| formula | symmetry | functional | remark | highest-frequency Γ mode without LO–TO splitting [1/cm] | experiment |
|---|---|---|---|---|---|
| KAgC2 | P42/mmc | DFT (PBEsol) | without LO-TO splitting | 2002 | KAgC2 (P4/mmm): highest zone-centre phonon = 1963 cm⁻¹ (Raman) |